Calculated properties

At the DFT-HSE06 level, MoFeLa₂O₆ in P2₁/c, #14 shows a maximum on-site magnetic moment of 3.96 Bohr magnetons and a spontaneous magnetization of 0.18 T.

According to DFT-r2SCAN, Al₂Ni₉Fe in P3̄m1, #164 has a maximum on-site magnetic moment of 3.22 Bohr magnetons, a spontaneous magnetization of 0.64 T, an absolute DOS spin polarization at EF of 50 % and a min(E_non-FM) − EFM of 56 meV per magnetic atom.

At the DFT-r2SCAN level, AlTiY₂ in P2₁/m, #11 shows a maximum on-site magnetic moment of 0.99 Bohr magnetons, a spontaneous magnetization of 0.03 T, an absolute DOS spin polarization at EF of 1 % and a min(E_non-FM) − EFM of -27 meV per magnetic atom.

According to r²SCAN+rVV10, VSc₂Te₅ in P3̄m1, #164 has a maximum on-site magnetic moment of 1.91 Bohr magnetons, a spontaneous magnetization of 0.00 T, an absolute DOS spin polarization at EF of 0.00 % and a min(E_non-FM) − EFM of -6 meV per magnetic atom.

At the r²SCAN+U+rVV10 level, Rh₂Ga₄FeCu₅O₁₃ in P6̄m2, #187 (remark: the magnetic order is undecided) shows a maximum on-site magnetic moment of 3.53 Bohr magnetons and a spontaneous magnetization of 0.00 T.

At the r²SCAN+U level, Fe₃BaNaO₆ in Ia3̄, #206 shows a maximum on-site magnetic moment of 3.73 Bohr magnetons, a spontaneous magnetization of 0.00 T and a min(E_non-FM) − EFM of -211 meV per magnetic atom.

At the DFT-r2SCAN level, BaTiO in P-1 shows a maximum on-site magnetic moment of 0.07 Bohr magnetons, a spontaneous magnetization of 0.00 T and an absolute DOS spin polarization at EF of 0.00 %.

According to DFT-r2SCAN, RhCo₃ in Fm3̄m, #225 has a maximum on-site magnetic moment of 2.16 Bohr magnetons, a spontaneous magnetization of 1.69 T, an absolute DOS spin polarization at EF of 70 % and a min(E_non-FM) − EFM of 212 meV per magnetic atom.

According to r²SCAN+rVV10, Ag2ZnCoS3 in P1 (remark: the magnetic order is undecided) has a maximum on-site magnetic moment of 1.14 Bohr magnetons, a spontaneous magnetization of 0.09 T, an absolute DOS spin polarization at EF of 49 % and a min(E_non-FM) − EFM of 0.0 meV per magnetic atom.

According to r²SCAN+rVV10, CoMg₂Se₃ in R3̄m, #166 (remark: the magnetic order is undecided) has a maximum on-site magnetic moment of 2.48 Bohr magnetons and a spontaneous magnetization of 0.00 T.

At the DFT-r2SCAN level, RuIn₂O₅ in C2/c, #15 shows a maximum on-site magnetic moment of 1.13 Bohr magnetons, a spontaneous magnetization of 0.00 T and a min(E_non-FM) − EFM of -13 meV per magnetic atom.

At the DFT-r2SCAN level, NbY₂O₅ in P2₁2₁2₁, #19 (remark: the magnetic order is undecided) shows a maximum on-site magnetic moment of 0.39 Bohr magnetons, a spontaneous magnetization of 0.11 T and a min(E_non-FM) − EFM of 0.0 meV per magnetic atom.

At the DFT-r2SCAN level, BaCrMoTe4 in Pnma shows a maximum on-site magnetic moment of 3.30 Bohr magnetons, a spontaneous magnetization of 0.34 T and a min(E_non-FM) − EFM of 7 meV per magnetic atom.

At the DFT-HSE06 level, beta-Fe2O(PO4) in I41/amd shows a maximum on-site magnetic moment of 3.84 Bohr magnetons, a spontaneous magnetization of 0.00 T and a min(E_non-FM) − EFM of -50 meV per magnetic atom. In the lab, Fe2O(PO4) (Pnma) shows an ordered moment of 4.22 μB (for Fe, the larger of two iron sites, at 12.1 K).

At the DFT-r2SCAN level, CoPd5In9 in P31m shows a maximum on-site magnetic moment of 1.02 Bohr magnetons, a spontaneous magnetization of 0.00 T, an absolute DOS spin polarization at EF of 0.00 % and a min(E_non-FM) − EFM of -13 meV per magnetic atom.

According to r²SCAN+rVV10, Bi₆MnMg₁₀Te₂ in P3m1, #156 has a maximum on-site magnetic moment of 4.33 Bohr magnetons, a spontaneous magnetization of 0.00 T and a min(E_non-FM) − EFM of -70 meV per magnetic atom.

At the DFT-r2SCAN level, Pt₄Pd₄Mn in I4/mmm, #139 shows a maximum on-site magnetic moment of 4.08 Bohr magnetons, a spontaneous magnetization of 0.56 T, an absolute DOS spin polarization at EF of 9 % and a min(E_non-FM) − EFM of 15 meV per magnetic atom.

According to r²SCAN+U, PdF2-type CoF₂ has a maximum on-site magnetic moment of 2.66 Bohr magnetons, a spontaneous magnetization of 0.00 T and a min(E_non-FM) − EFM of -15 meV per magnetic atom. Experiment gives CoF2 (P42/mnm) an ordered moment of 2.57 μB (for Co, at a low temperature).

According to r²SCAN+U, BaMnTaO5 in C2/m (remark: the magnetic order is undecided) has a maximum on-site magnetic moment of 4.26 Bohr magnetons, a spontaneous magnetization of 0.22 T and a min(E_non-FM) − EFM of -8 meV per magnetic atom.

According to r²SCAN+rVV10, FeGeS₂ in P1̄, #2 has a maximum on-site magnetic moment of 0.82 Bohr magnetons, a spontaneous magnetization of 0.01 T, an absolute DOS spin polarization at EF of 25 % and a min(E_non-FM) − EFM of -19 meV per magnetic atom.

According to DFT-r2SCAN, HgTiNa in Pbcm, #57 has a maximum on-site magnetic moment of 0.83 Bohr magnetons, a spontaneous magnetization of 0.00 T, an absolute DOS spin polarization at EF of 0.00 % and a min(E_non-FM) − EFM of -13 meV per magnetic atom.

At the DFT-r2SCAN level, KMnO2 in I-42d shows a maximum on-site magnetic moment of 2.95 Bohr magnetons, a spontaneous magnetization of 0.00 T and a min(E_non-FM) − EFM of -80 meV per magnetic atom.

According to DFT-r2SCAN, Zn₂CuO₃ in C2/c, #15 has a maximum on-site magnetic moment of 0.62 Bohr magnetons, a spontaneous magnetization of 0.00 T and a min(E_non-FM) − EFM of -8 meV per magnetic atom.

According to DFT-r2SCAN, Mn₂HfMg in P1, #1 has a maximum on-site magnetic moment of 3.65 Bohr magnetons, a spontaneous magnetization of 0.00 T, an absolute DOS spin polarization at EF of 0.00 % and a min(E_non-FM) − EFM of -160 meV per magnetic atom.

At the DFT-r2SCAN level, Nb2Mn2Fe2Si5 in Ibam shows a maximum on-site magnetic moment of 2.49 Bohr magnetons, a spontaneous magnetization of 0.00 T, an absolute DOS spin polarization at EF of 0.00 % and a min(E_non-FM) − EFM of -43 meV per magnetic atom.

According to DFT-r2SCAN, Cr3Pt in Pm-3n has a maximum on-site magnetic moment of 2.64 Bohr magnetons, a spontaneous magnetization of 0.00 T, an absolute DOS spin polarization at EF of 0.00 % and a min(E_non-FM) − EFM of -394 meV per magnetic atom.

According to r²SCAN+rVV10, Ru₂TiO₇ in P2₁/c, #14 has a maximum on-site magnetic moment of 1.23 Bohr magnetons and a spontaneous magnetization of 0.00 T.

According to DFT-r2SCAN, SnFeN₂ in Pna2₁, #33 has a maximum on-site magnetic moment of 3.14 Bohr magnetons, a spontaneous magnetization of 0.00 T, an absolute DOS spin polarization at EF of 0.00 % and a min(E_non-FM) − EFM of -127 meV per magnetic atom.

At the DFT-r2SCAN level, Ca₂Ge₂O₈ in P1, #1 (remark: the magnetic order is undecided) shows a maximum on-site magnetic moment of 0.58 Bohr magnetons and a spontaneous magnetization of 0.05 T.

According to DFT-r2SCAN, CoSr₂TeSe₅ in Pnma, #62 has a maximum on-site magnetic moment of 2.19 Bohr magnetons, a spontaneous magnetization of 0.00 T and a min(E_non-FM) − EFM of -15 meV per magnetic atom.

At the r²SCAN+rVV10 level, RuMn₃TiP₄ in Pmc2₁, #26 (remark: the magnetic order is undecided) shows a maximum on-site magnetic moment of 3.57 Bohr magnetons, a spontaneous magnetization of 0.00 T, an absolute DOS spin polarization at EF of 0.00 % and a min(E_non-FM) − EFM of -40 meV per magnetic atom.

According to DFT-r2SCAN, Co₃VY in P6̄m2, #187 (remark: the magnetic order is undecided) has a maximum on-site magnetic moment of 1.77 Bohr magnetons, a spontaneous magnetization of 0.00 T and an absolute DOS spin polarization at EF of 0.00 %.